According to revTPSS, a (1 0 0)-oriented surface of ZrO₂ (P4₂/nmc) (9.1 Å film) has a VBM depth below vacuum of 5.03 eV.

At the PBE+D3(BJ) level, the (001) surface of theta-Al2O3 (C2/m) (21.9 Å film) shows a VBM depth below vacuum of 6.77 eV.

According to r²SCAN, a (0 1 0)-oriented surface of In₂GaAlP₄ (Cm) (8.0 Å film) has a VBM depth below vacuum of 5.65 eV.

According to PBE+D3, the (11-20) surface of InAl2P3 (P3m1) (7.9 Å film) has a VBM depth below vacuum of 5.75 eV.

At the PBE0@PBE level, a (0001)-oriented surface of β-Ge₃N₄ (6.2 Å film) shows a VBM depth below vacuum of 7.45 eV.

At the HSE06+D3(BJ) level, a sheet of Bi2Sb2Se3Te3 (Pm) (1 layer) (remark: doubtful) shows a VBM depth below vacuum of 5.45 eV.

Experimentally, ZnO (P63mc) has an ionisation energy of 8 eV (approximate). According to PBE0@PBE, a (1 1 0)-oriented surface of B3 ZnO (8.0 Å film) has a VBM depth below vacuum of 7.81 eV.

When Sn3N4 (Fd-3m) is measured, the ionisation energy is 5.9 eV (film). According to BLYP, a (0001)-oriented surface of beta-Sn₃N₄ (6.9 Å film) has a VBM depth below vacuum of 5.65 eV.

At the r²SCAN+rVV10 level, a film, in (112̄0) orientation, of MgSe (about 8 Å thick, with Te for the outermost Se) shows a VBM depth below vacuum of 6.35 eV.

At the PBE+D3(BJ) level, a 2D sheet of ordered InTe₀.₅Se₀.₅ (Cm) (2 layers) (remark: doubtful) shows a VBM depth below vacuum of 5.19 eV.

Experiment gives ZnS (phase not stated) an ionisation energy of 7.6 eV. According to HSE06@PBE, a (112̄0)-oriented surface of wurtzite ZnS (P6₃mc) (9.5 Å film) has a VBM depth below vacuum of 6.97 eV.

According to PBE, a film, in (100) orientation, of ordered Ga₀.₅Al₀.₅N (about 10 Å thick ({11-20} on the underlying hexagonal axes), with In for the outermost Al) has a VBM depth below vacuum of 5.45 eV.